spinel ZnCo<sub>2</sub>S<sub>4</sub>, +1.2% (110) biaxial strain / PBEsol / m<sub>h</sub>* (harmonic average over directions) 1.797 m0 / elastic strain energy 2.801 meV/atom / mean in-plane stress σ<sub>∥</sub> (positive = tensile) 2.578 GPa
ordered Rb<sub>0.5</sub>K<sub>0.5</sub>NbO<sub>3</sub> [P4/mmm], ε_[001] = -0.8%, uniaxial / TPSS (remark: doubtful) / m<sub>h</sub>* (harmonic average over directions) 1.434 m0
orthorhombic GeS [Pnma], +1% uniaxial strain along [001] / LDA / m<sub>h</sub>* (harmonic average over directions) 0.350 m0; vs experiment: unstrained GeS (orthorhombic layered, Pnma): hole mass = 2.44 m_e (along c, 77 K, ARPES)
PbCdSSe [P3m1], with the lattice vectors of PbZnSSe / PBE+D3(BJ) (remark: doubtful: the gap is so narrow that the bands may be inverted) / m<sub>h</sub>* (harmonic average over directions) 0.362 m0
ordered Ge<sub>1.5</sub>Si<sub>1.5</sub>N<sub>4</sub> [C2], +3.6% strain along the [100] axis, no transverse cell relaxation / PBE (remark: doubtful) / m<sub>h</sub>* (harmonic average over directions) 1.429 m0 / elastic strain energy 17.07 meV/atom
CsCl-type CsH [Pm-3m], +0.75% [110]/[001] shear strain / LDA (remark: doubtful) / m<sub>h</sub>* (harmonic average over directions) 0.352 m0
S [P3<sub>2</sub>21], +1.5% (0001) biaxial strain, out-of-plane dimension fixed / PBEsol+D3 / m<sub>h</sub>* (harmonic average over directions) 1.452 m0 / elastic strain energy 1.137 meV/atom / mean in-plane stress σ<sub>∥</sub> (positive = tensile) 0.529 GPa
Pb2BiNbO6 [Pmm2] / revTPSS (remark: doubtful) / m<sub>h</sub>* (harmonic average over directions) 1.491 m0
ordered ScIn<sub>0.5</sub>Ga<sub>0.5</sub>S<sub>3</sub> [P-3m1] / PBE / m<sub>h</sub>* (harmonic average over directions) 0.171 m0
Cu<sub>3</sub>In<sub>2</sub>AlO<sub>6</sub> [C2/m] / PBEsol (remark: doubtful) / m<sub>h</sub>* (harmonic average over directions) 3.584 m0
perovskite KZnF3 [Pm-3m], +2% uniaxial strain along [001], other dimensions held / PBEsol (remark: doubtful) / m<sub>h</sub>* (harmonic average over directions) 1.100 m0
KInP2S7 [C2], -0.75% biaxial strain in the (001) plane / PBEsol / m<sub>h</sub>* (harmonic average over directions) 0.947 m0 / elastic strain energy 0.537 meV/atom / mean in-plane stress σ<sub>∥</sub> (positive = tensile) -0.429 GPa
HfO2 [Pca21], +3% shear strain between [100] and [010] / PBE / m<sub>h</sub>* (harmonic average over directions) 2.101 m0
Cu2InGaO4 [Pmma], +1.5% uniaxial strain along [001] / PBE (remark: doubtful) / m<sub>h</sub>* (harmonic average over directions) 1.419 m0
ordered Ge<sub>0.25</sub>Si<sub>0.75</sub>O<sub>2</sub> [Pmmm] / vdW-DF-cx / m<sub>h</sub>* (harmonic average over directions) 1.242 m0
ordered W<sub>0.5</sub>Mo<sub>0.5</sub>Te<sub>2</sub>, nanosheet, in-plane strain: -0.8%, biaxial / r2SCAN / m<sub>h</sub>* (harmonic average over directions) 0.506 m0 / elastic strain energy 1.788 meV/atom / mean normal membrane stress (tension positive) -0.915 N/m